DFT results

Calculations on Au₂ZnGeS₄ (No. 31) with DFT (r2SCAN) yield a volume of 21.8 Å³ per atom. With DFT-PBEsol, we obtain for intermetallic Zr₅Ni₃ (No. 115) a volume of 17.3 Å³ per atom. With DFT (r2SCAN), we obtain for NbMoN2 (P-31m) a volume of 10.4 Å³ per atom. Calculations on zirconium titanium nickel silicide (ZrTiNi₂Si₂) (No. 38) with SevenNet-l3i5 (machine-learned potential) (remark: doubtful: it relaxed to a cell whose proportions differ from the given one's by over 8%) yield a volume of 14.7 Å³ per atom. With EAM (force field), we obtain for PtPd3Ni4 (I4/mmm) a volume of 12.9 Å³ per atom. With DFT (r2SCAN), we obtain for intermetallic HfNiAl (No. 189) a volume of 15.4 Å³ per atom. With rev-vdW-DF2, we obtain for SnO (Pca21) a volume of 19.5 Å³ per atom. Measurements on SnO (P4/nmm) find a volume of 17.46 Å³/atom (diffraction). With DFT (r2SCAN), we obtain for titanium carbide (Ti₆C₅) (No. 12) a volume of 11.1 Å³ per atom. With DFT (r2SCAN), we obtain for MgYRh₂SnSi (No. 12) a volume of 18.3 Å³ per atom. With rVV10, we obtain for HfZrS₃Se (No. 12) a volume of 23.7 Å³ per atom. Calculations on intermetallic TaVMn₂Co₄ (No. 123) with DFT-PBEsol yield a volume of 12.0 Å³ per atom. Calculations on Ga3AlSb4 (Amm2) with MACE-MPA-0 (machine-learned potential) yield a volume of 29.8 Å³ per atom.